| Crystal | Space group | Case | Theory | Remark | Result | experiment |
|---|---|---|---|---|---|---|
| Au$_{5}$CaSi$_{2}$ | Immm, orthorhombic | - | PBEsol | - | atomic volume 18.6 Å3/atom | - |
| MoNi$_{3}$ | R$\bar{3}$m, rhombohedral | - | r2SCAN+rVV10 | - | atomic volume 11.9 Å3/atom | MoNi3 (Pmmn): volume = 11.90 Å³/atom (diffraction) |
| PdZrF6 | R-3 | at 1.5 GPa | PET-MAD-S 1.6 (machine-learned potential) | - | atomic volume 13.9 Å3/atom | - |
| CaIn$_{2}$Te$_{4}$ | I422, tetragonal | - | LDA | - | direction-averaged hole mass m$_{h}$ (harmonic mean) 0.455 m_0 | - |
| BBrClI | P2$_{1}$/m, monoclinic | biaxially strained by -1% in the (010) plane | rev-vdW-DF2 | - | calculated smallest valence-to-conduction band gap at the same k-point 3.258 eV | - |
| AuCu3 | Pmm2 | - | revTPSS | doubtful: it includes the strain energy of another functional's geometry | formation energy from the elements 0.02 eV/atom | AuCu3 (phase not stated): formation enthalpy = -6.84 kcal/mol (298.15 K) |
| Se$_{5}$V$_{2}$ | Pmmn, orthorhombic | - | rVV10 | - | atomic volume 29.0 Å3/atom | - |
| Hf4Ni4TlInSb2 | I-4 | on the lattice of Hf4Pt4TlInSb2 | r2SCAN | doubtful | electron band mass 0.57 m_0 | - |
| LaY3Hf4O14 | R-3m | -1.5% biaxial strain in the (0001) plane, other dimensions held | r2SCAN | doubtful | direction-averaged hole mass m$_{h}$ (harmonic mean) 0.778 m_0 | - |
| CdO$_{4}$Zn$_{3}$ | R$\bar{3}$m, rhombohedral | - | SevenNet-l3i5 (machine-learned potential) | - | atomic volume 11.0 Å3/atom | - |
| C$_{4}$H$_{12}$Br$_{4}$CuN$_{2}$ | C2/c, monoclinic | at a pressure of 12 GPa | PBEsol+D3(BJ) | doubtful: the gap is so narrow that the bands may be crossed or inverted | calculated bandgap energy 0.10 eV | - |
| Ni$_{7}$Pd$_{2}$ | P$\bar{6}$2m, hexagonal | - | MACE-MPA-0 (machine-learned potential) | - | bulk modulus K 182 GPa | - |
| B$_{2}$MoNb | Amm2, orthorhombic | lattice fixed to that of CrMoB$_{2}$ | mBEEF | - | calculated bandgap energy 0.00 eV | - |
| Al$_{3}$CoHfNi$_{2}$Zr$_{2}$ | Amm2, orthorhombic | biaxially strained by -1% in the (001) plane | SOGGA | - | electronic DOS in a window of about ±0.2 eV centered on the Fermi energy 0.680 states/eV per atom; elastic strain energy 2.265 meV atom⁻¹; average in-plane stress (tensile positive) -2.291 GPa | - |
| Au$_{4}$GaMn | Cmmm, orthorhombic | - | PBEsol | - | bulk modulus K 149 GPa | - |
| IrO$_{6}$Sc$_{3}$ | R$\bar{3}$, rhombohedral | - | GW (G0W0@r2SCAN) | - | calculated bandgap energy 3.92 eV | - |
| CdBr3 | C2 | - | optB88-vdW | - | calculated smallest valence-to-conduction band gap at the same k-point 2.335 eV | - |
| Br$_{5}$IMg$_{2}$Mn | Cm, monoclinic | ISPIN = 1 | LDA | doubtful: it includes the strain energy of another functional's geometry | ΔE vs. FM start 1572 meV per Mn atom | - |
| As$_{2}$Ga$_{2}$Sr | P6$_{3}$/mmc, hexagonal | - | PBEsol | - | min. optical phonon freq. at Γ (imag. as negative) 42.83 cm-1 | - |
| B$_{4}$Ni$_{2}$Ta | Immm, orthorhombic | at a pressure of 3 GPa | PET-MAD-S 1.6 (machine-learned potential) | - | atomic volume 8.4 Å3/atom | - |
| CuHf$_{2}$Ir$_{3}$Si$_{4}$ | P$\bar{4}$m2, tetragonal | - | PET-OMat-S (machine-learned potential) | - | bulk modulus K 188 GPa | - |
| As$_{2}$SeW$_{2}$ | R$\bar{3}$m, rhombohedral | - | RPA@r2SCAN | - | formation energy from the elements 0.33 eV/atom | - |
| As$_{2}$Hf$_{6}$Si | P3, trigonal | - | PBEsol | - | formation energy from the elements -0.80 eV/atom | - |
| Pb2Zn5S7 | R3m | - | PBEsol | without LO-TO splitting | highest optical phonon frequency at Γ 338 cm-1 | - |